Q: What does an estimate of Ce³⁺'s light (PBEsol ΔSCF and a learned potential's force constants, scaled to measurement) give for K<sub>2</sub>Y<sub>3</sub>BO<sub>4</sub>N<sub>2</sub> (space group R-3m, No. 166)?
A: The estimated energy of Ce³⁺'s 5d-4f emission is 2.26 eV.

Task: estimate the an estimate of Ce³⁺'s light (r2SCAN+U ΔSCF and a learned potential's force constants, scaled to measurement) result for Ba<sub>2</sub>LuZrHO<sub>5</sub> (space group Cm, No. 8).
Answer: estimated energy of Ce³⁺'s 5d-4f emission 1.88 eV

Q: What does an estimate of Ce³⁺'s light (r2SCAN+U ΔSCF and a learned potential's force constants, scaled to measurement) give for Li<sub>4</sub>Ca<sub>3</sub>Si<sub>2</sub>N<sub>6</sub> (space group P-1, No. 2)?
A: The estimated energy of Ce³⁺'s 5d-4f emission is 1.35 eV.

Task: estimate the an estimate of Ce³⁺'s light (r2SCAN+U ΔSCF and a learned potential's force constants, scaled to measurement) result for lanthanum yttrium oxide (space group R3c, No. 161).
Answer: estimated energy of Ce³⁺'s 5d-4f emission 2.37 eV

Q: What does an estimate of Ce³⁺'s light (r2SCAN+U ΔSCF and a learned potential's force constants, scaled to measurement) give for Cs2NaYBr6 (space group P21/c)?
A: The estimated energy of Ce³⁺'s 5d-4f emission is 3.38 eV.

Task: estimate the an estimate of Ce³⁺'s light (r2SCAN+U ΔSCF and a learned potential's force constants, scaled to measurement) result for Ba4Sr4Y4Al3SiO17N2F (space group Cm) (site: Y2).
Answer: estimated energy of Ce³⁺'s 5d-4f emission 1.90 eV

Q: What does an estimate of Ce³⁺'s light (PBEsol ΔSCF and a learned potential's force constants, scaled to measurement) give for Rb2Sr3Cl8 (space group C2/m)?
A: The estimated energy of Ce³⁺'s 5d-4f emission is 3.42 eV.

Q: What does an estimate of Ce³⁺'s light (PBEsol ΔSCF and a learned potential's force constants, scaled to measurement) give for CaZn(CO<sub>3</sub>)<sub>2</sub> (space group P-4n2, No. 118)?
A: The estimated energy of Ce³⁺'s 5d-4f emission is 3.08 eV.

Task: estimate the an estimate of Ce³⁺'s light (r2SCAN+U ΔSCF and a learned potential's force constants, scaled to measurement) result for yttrium orthoaluminate (space group Ia-3, No. 206) (site: Y1).
Answer: estimated energy of Ce³⁺'s 5d-4f emission 2.45 eV

Q: What does an estimate of Ce³⁺'s light (r2SCAN+U ΔSCF and a learned potential's force constants, scaled to measurement) give for Sr<sub>3</sub>Lu(BO<sub>3</sub>)<sub>3</sub> (space group P6<sub>3</sub>mc, No. 186) (remark: in a strongly distorted host)?
A: The estimated energy of Ce³⁺'s 5d-4f emission is 2.71 eV.

Q: What does an estimate of Ce³⁺'s light (r2SCAN+U ΔSCF and a learned potential's force constants, scaled to measurement) give for Li<sub>8</sub>Ba<sub>3</sub>Ca<sub>3</sub>Si<sub>4</sub>N<sub>12</sub> (space group P2, No. 3)?
A: The estimated energy of Ce³⁺'s 5d-4f emission is 1.80 eV.

Task: estimate the an estimate of Ce³⁺'s light (PBEsol ΔSCF and a learned potential's force constants, scaled to measurement) result for Ba<sub>2</sub>SiSe<sub>2</sub>S<sub>2</sub> (space group P2<sub>1</sub>/m, No. 11).
Answer: estimated energy of Ce³⁺'s 5d-4f emission 2.98 eV

Task: estimate the an estimate of Ce³⁺'s light (r2SCAN+U ΔSCF and a learned potential's force constants, scaled to measurement) result for Ba2P2Se6 (space group P21/c).
Answer: estimated energy of Ce³⁺'s 5d-4f emission 2.80 eV

Q: What does an estimate of Ce³⁺'s light (r2SCAN+U ΔSCF and a learned potential's force constants, scaled to measurement) give for Li<sub>2</sub>GdSiO<sub>3</sub>N (space group Cm, No. 8)?
A: The estimated energy of Ce³⁺'s 5d-4f emission is 2.92 eV.

Task: estimate the an estimate of Ce³⁺'s light (r2SCAN+U ΔSCF and a learned potential's force constants, scaled to measurement) result for ordered Ba<sub>0.5</sub>Sr<sub>0.5</sub>O<sub>2</sub> (space group C2/m, No. 12).
Answer: estimated energy of Ce³⁺'s 5d-4f emission 2.70 eV

Q: What does an estimate of Ce³⁺'s light (r2SCAN+U ΔSCF and a learned potential's force constants, scaled to measurement) give for rhombohedral lanthanum oxyfluoride (space group R-3m, No. 166)?
A: The estimated energy of Ce³⁺'s 5d-4f emission is 3.06 eV.

Q: What does an estimate of Ce³⁺'s light (r2SCAN+U ΔSCF and a learned potential's force constants, scaled to measurement) give for Ba<sub>2</sub>CaH<sub>6</sub> (space group Cmce, No. 64)?
A: The estimated energy of Ce³⁺'s 5d-4f emission is 1.51 eV.

Q: What does an estimate of Ce³⁺'s light (r2SCAN+U ΔSCF and a learned potential's force constants, scaled to measurement) give for KGdO2 (space group R-3m)?
A: The estimated energy of Ce³⁺'s 5d-4f emission is 2.03 eV.

Q: What does an estimate of Ce³⁺'s light (PBEsol ΔSCF and a learned potential's force constants, scaled to measurement) give for gadolinium oxycarbonate (space group Cmcm, No. 63)?
A: The estimated energy of Ce³⁺'s 5d-4f emission is 3.10 eV.

Task: estimate the an estimate of Ce³⁺'s light (PBEsol ΔSCF and a learned potential's force constants, scaled to measurement) result for KGdSiO<sub>4</sub> (space group Pnma, No. 62).
Answer: estimated energy of Ce³⁺'s 5d-4f emission 3.12 eV

Task: estimate the an estimate of Ce³⁺'s light (r2SCAN+U ΔSCF and a learned potential's force constants, scaled to measurement) result for Rb5Gd2Sc3O10 (space group C2/m).
Answer: estimated energy of Ce³⁺'s 5d-4f emission 1.62 eV

Task: estimate the an estimate of Ce³⁺'s light (r2SCAN+U ΔSCF and a learned potential's force constants, scaled to measurement) result for tristrontium silicate (space group P4/ncc, No. 130).
Answer: estimated energy of Ce³⁺'s 5d-4f emission 2.58 eV

Task: estimate the an estimate of Ce³⁺'s light (r2SCAN+U ΔSCF and a learned potential's force constants, scaled to measurement) result for calcium silicon nitride (space group I-42d, No. 122).
Answer: estimated energy of Ce³⁺'s 5d-4f emission 2.46 eV

Q: What does an estimate of Ce³⁺'s light (r2SCAN+U ΔSCF and a learned potential's force constants, scaled to measurement) give for C-type yttrium oxide?
A: The estimated energy of Ce³⁺'s 5d-4f emission is 2.00 eV.